According to rSCAN, YBi2FeO6 [R3] has a theoretical band gap E<sub>g</sub> of 1.9 eV.

At the PBE level, Ga<sub>4</sub>YN<sub>5</sub> [No. 166] shows a theoretical band gap E<sub>g</sub> of 0.7 eV.

According to rSCAN, TiTaB<sub>2</sub> [No. 166] has a theoretical band gap E<sub>g</sub> of 0.0 eV.

According to PBEsol, Si3Sn [P-4m2] (-0.8% biaxial strain in the (001) plane) (remark: doubtful: the gap is so narrow that the bands may be crossed or inverted) has a theoretical band gap E<sub>g</sub> of 0.0 eV.

At the HSE06 level, InBr (indium(I) bromide) [No. 221] shows a theoretical band gap E<sub>g</sub> of 1.6 eV. In experiments on InBr (Cmcm), the band gap is 2.13 eV (an indirect exciton gap, at 2 K, by wavelength-modulated absorption, on a single crystal).

According to PBE0@PBE, berlinite (AlPO4) [P3121] (-1.5% uniaxial strain along [11-20]) has a theoretical band gap E<sub>g</sub> of 8.4 eV. In the lab, unstrained AlPO4 (phase not stated) shows an optical gap of 8.1 eV.

At the PBE level, ordered Sn<sub>0.25</sub>Si<sub>0.25</sub>Ge<sub>0.5</sub> [No. 156] shows a theoretical band gap E<sub>g</sub> of 0.0 eV.

According to HSE06, ordered Ge<sub>0.75</sub>Si<sub>0.25</sub>O<sub>2</sub> [No. 148] (+2.4% biaxial strain in the (0001) plane) has a theoretical band gap E<sub>g</sub> of 2.8 eV.

At the GW (G₀W₀@PBE) level, Mg<sub>3</sub>GeO<sub>4</sub> [No. 8] (at 9 GPa) shows a theoretical band gap E<sub>g</sub> of 3.6 eV.

According to PBE, ordered CoP<sub>0.5</sub>As<sub>0.5</sub> [No. 26] has a theoretical band gap E<sub>g</sub> of 0.0 eV.

At the RPBE level, Ruddlesden-Popper Sr3Mo2O7 [I4/mmm] (+2% biaxial strain in the (001) plane, other dimensions held) shows a theoretical band gap E<sub>g</sub> of 0.0 eV.

At the HSE06@PBE level, a sheet of SnPbSSe (-0.75% biaxial strain in its plane) shows a theoretical band gap E<sub>g</sub> of 1.6 eV.

According to WC, ZrTa<sub>3</sub>C<sub>4</sub> [No. 65] (on the lattice of Ta3TiC4) has a theoretical band gap E<sub>g</sub> of 0.0 eV.

According to r2SCAN, InScYN<sub>3</sub> [No. 156] (+1.5% shear strain between [11-20] and [1-100]) has a theoretical band gap E<sub>g</sub> of 1.5 eV.

According to HSE06@PBE, Sn<sub>2</sub>PbBaO<sub>6</sub> [No. 123] (+2.4% shear strain between [100] and [001]) has a theoretical band gap E<sub>g</sub> of 2.9 eV.

According to revPBE, K2TaNbO6 [Amm2] has a theoretical band gap E<sub>g</sub> of 3.7 eV. Experiment gives KTa0.5Nb0.5O3 (alloy) a band gap of 3.6 eV.

According to PBEsol0, ordered Sn<sub>0.5</sub>Ge<sub>0.5</sub>S<sub>0.25</sub>Se<sub>0.75</sub> [No. 6] (+2.4% uniaxial strain along [100]) (remark: doubtful: the k-points may have missed a band edge, or a crossing of bands) has a theoretical band gap E<sub>g</sub> of 1.7 eV.

At the PBEsol level, GeGaInSe4 [I-4m2, No. 119] shows a theoretical band gap E<sub>g</sub> of 0.0 eV.

According to AM05, Sr2HfFeO6 [No. 225] (ε_biax = -0.8% in the (001) plane) has a theoretical band gap E<sub>g</sub> of 0.0 eV.

According to rev-vdW-DF2, Cd<sub>3</sub>SnSe<sub>2</sub>Te<sub>2</sub> [No. 99] (+1% biaxial strain in the (001) plane) has a theoretical band gap E<sub>g</sub> of 0.0 eV.

According to PBE0, YYbAl2O6 [P-3m1] (+2.4% shear strain between [1-100] and [0001]) (remark: 4f levels left out) has a theoretical band gap E<sub>g</sub> of 6.1 eV.

At the HSE06@PBE level, LaB3O6 [C2/c] (+2.4% biaxial strain in the (001) plane) shows a theoretical band gap E<sub>g</sub> of 7.9 eV.

At the HSE06@PBE level, ordered CdS<sub>0.5</sub>Se<sub>0.5</sub> [No. 160] shows a theoretical band gap E<sub>g</sub> of 1.5 eV.

At the PBEsol level, ordered Sn<sub>0.5</sub>Si<sub>0.5</sub>O<sub>2</sub> [No. 3] (+1% biaxial strain in the (001) plane) shows a theoretical band gap E<sub>g</sub> of 2.7 eV.

At the PBE level, TiAl [P-6m2] (-1% biaxial strain in the (0001) plane) shows a theoretical band gap E<sub>g</sub> of 0.0 eV. When unstrained TiAl (phase not stated) is measured, the band gap is 0 eV (metallic, no gap).

According to PBEsol0, cubic calcium titanate has a theoretical band gap E<sub>g</sub> of 4.0 eV. Measurements on CaTiO3 (Pnma) find a band gap of 3.4 eV.

At the SCAN level, Pb4SnS3Te2 [I4mm] (-1.5% biaxial strain in the (001) plane) (remark: doubtful: the gap is so narrow that the bands may be crossed or inverted) shows a theoretical band gap E<sub>g</sub> of 0.1 eV.

At the HSE06@PBE level, In<sub>2</sub>GeSiO<sub>7</sub> [No. 8] (-3% biaxial strain in the (001) plane, other dimensions held) shows a theoretical band gap E<sub>g</sub> of 4.4 eV.

According to GW (G₀W₀@PBEsol), ordered In<sub>0.25</sub>Al<sub>0.75</sub>N [No. 156] (-3.6% uniaxial strain along [0001]) has a theoretical band gap E<sub>g</sub> of 2.9 eV.

At the HSE06 level, In3GaAs4 [P-43m] shows a theoretical band gap E<sub>g</sub> of 0.3 eV. In the lab, In0.75Ga0.25As (alloy, F-43m) shows a band gap of 0.57 eV (12 K, band-to-band photoluminescence peak).

At the GW (G₀W₀@PBE) level, 2H-WSSe (-2% biaxial strain in the (0001) plane) shows a theoretical band gap E<sub>g</sub> of 1.2 eV. In experiments on WSSe (P3m1), the optical gap is 1.9 eV (film, 1 layer, 0 K, photoluminescence).

According to PBE, LiF (lithium fluoride) [No. 216] (at 6 GPa) has a theoretical band gap E<sub>g</sub> of 8.4 eV. Experimentally, LiF (NaCl structure, Fm-3m) at ambient pressure has a band gap of 13.6 eV.